DFT results

N2O3Rb2SSe2 in Pm, #6; GGA-PBE (remark: doubtful); directionally averaged hole effective mass (harmonic mean) 2.981 m_0
SrHfTa2O8 in Cm, +1.5% biaxial strain in the (001) plane; GGA-PBEsol (remark: doubtful); directionally averaged hole effective mass (harmonic mean) 3.528 m_0
SnGeSi14 in P-42m; PET-OMat-S (machine-learned potential); bulk elastic modulus 81 GPa
HfOS3Sn in Cm, #8, under uniaxial strain of +1.2% in the [010] direction; r²SCAN; directionally averaged hole effective mass (harmonic mean) 1.084 m_0; strain energy per atom 1.232 meV per atom; stress along the uniaxial loading direction (positive for tension) 1.642 GPa
LiAu2N in P4/mmm; MACE-MPA-0 (machine-learned potential); min. optical phonon freq. at Γ (imag. as negative) -112.8 cm-1
CuPt-ordered InGaAs2 in R3m, +2% biaxial strain in the (0001) plane; GGA-PBE; cell volume per atom 28 A^3/atom
Ca5Mn4O9 in Cm, #8; PBE+U; magnetic moment 0.0 μB per atom
Mg2Ni3P in R-3m, +1.5% uniaxial strain along [0001]; GGA-PBE; cell volume per atom 13 A^3/atom
wurtzite AlP in P63mc; r²SCAN; cell parameter a 3.866 angstrom; cell parameter along the c axis 6.353 angstrom; density 2.340 g/cc; nearest-neighbor distance averaged over all atoms 2.370 angstrom; shortest interatomic distance involving Al 2.370 angstrom; vs expt.: AlP (cubic, F-43m): density 2.4 g/cm³ (300 K)
MoS2 (molybdenum disulfide), isolated sheet, in-plane εxx = εyy = +3%; LDA; conduction-band effective mass 0.38 m_0
BInP2 in P3m1, #156, under uniaxial strain of +3% in the [0001] direction; r²SCAN; average transverse strain -0.689 %
Cu2WS2Se2, sheet; PW91 (remark: doubtful); EA 4.0 eV
beta-silicon nitride, P63 before optimization; mBJ; calculated band-gap energy 5.7 eV; vs expt.: Si3N4 (amorphous): band gap 5.0 eV (298 K)
GeMgO6SiZn in R3, #146, +1% [0001] uniaxial strain, lateral dimensions fixed; GGA-PBE; calculated lowest direct band-gap energy E_dir 3.371 eV
SnZrTi2O8 in Pmm2; rigid-ion Morse (force field); cell volume per atom 12 A^3/atom
BaPbTi2O6 in Pmm2; HSE; calculated lowest direct band-gap energy E_dir 3.966 eV
Cu3Si4O12 in Im-3; r2SCAN+rVV10 (remark: doubtful: it includes the strain energy of another functional's geometry); formation energy from the elements -2.0 eV atom⁻¹
Fe8MoNb2W in P3m1, #156; GGA-PBEsol (remark: doubtful); density 10.45 g/cc; nearest-neighbor distance averaged over all atoms 2.436 angstrom; cell parameter a 4.665 angstrom; cell parameter along the c axis 7.691 angstrom; average distance from the Nb site to its 16 nearest neighbors 2.772 angstrom
KScHf2O6 in Amm2, at 15 GPa; MACE-MPA-0 (machine-learned potential); cell volume per atom 13 A^3/atom
VO (vanadium monoxide) in Pm-3m, #221; GGA-PBEsol; cell volume per atom 10 A^3/atom; vs expt.: VO (Fm-3m): volume 8.74 Å³/atom (diffraction)
C14 HfOs2, under uniaxial strain of +1.5% in the [11-20] direction; r²SCAN; density of states within about 0.4 eV of the Fermi energy 0.840 states/eV per atom; strain energy per atom 3.651 meV per atom; stress along the uniaxial loading direction (positive for tension) 4.535 GPa
fcc cobalt, under uniaxial strain of -1.5% in the [110] direction; GGA-PBEsol; magnetic moment 1.6 μB per atom; vs expt.: unstrained Co (fcc, Fm-3m): saturation moment per atom 1.7 μB (approximate value)
Mo2N5Si2V in R3m, #160, under uniaxial strain of +0.75% in the [0001] direction; GGA-PBEsol; density of states within about 0.2 eV of the Fermi energy 0.423 states/eV per atom; strain energy per atom 0.884 meV per atom; stress along the uniaxial loading direction (positive for tension) 4.309 GPa
C2SiTi in P6_3mc, #186, under uniaxial strain of +1.6% in the [0001] direction; GGA-PBEsol; cell parameter a 3.212 angstrom; cell parameter along the c axis 10.45 angstrom; density 3.554 g/cc; nearest-neighbor distance averaged over all atoms 1.922 angstrom; minimum first-shell distance around C 1.891 angstrom; maximum distance from C to its first-shell neighbors 2.117 angstrom
CGeSi2 in Pmn2_1, #31; GGA-PBE; maximum distance from C to its first-shell neighbors 2.011 angstrom
Hg4SeTe3 in R3m, #160; Stillinger-Weber (force field); min. optical phonon freq. at Γ (imag. as negative) 26.52 cm-1
cubic barium titanate in Pm-3m, #221; PET-OMat-S (machine-learned potential); min. optical phonon freq. at Γ (imag. as negative) -253.8 cm-1
ClHLi2O in Pnma, #62; GGA-PBE; density 1.459 g/cc; nearest-neighbor distance averaged over all atoms 1.644 angstrom; cell parameter a 9.789 angstrom; length of lattice vector b 5.462 angstrom; cell parameter along the c axis 5.647 angstrom; average distance from the Cl site to its 5 nearest neighbors 2.420 angstrom
Cl2Li5N in R-3m, #166; revPBE; calculated band-gap energy 2.2 eV
face-centered cubic ruthenium; GGA-PBE; bulk elastic modulus 306 GPa; vs expt.: Ru (P63/mmc): bulk modulus 320.8 GPa (300 K)
cuprite cuprous oxide; SevenNet-0+D3(BJ) (machine-learned potential); C11 120.0 GPa; C12 119.8 GPa; C44 -12.72 GPa; vs expt.: C11 116.5 GPa (pulse-echo), C12 105 GPa, C44 12.14 GPa (293 K, ultrasonic pulse echo)
Al2AsSb in P-4m2; PBEsol+D3(BJ)+SOC (remark: without LO-TO splitting); highest-frequency Γ mode without LO–TO splitting 365 cm-1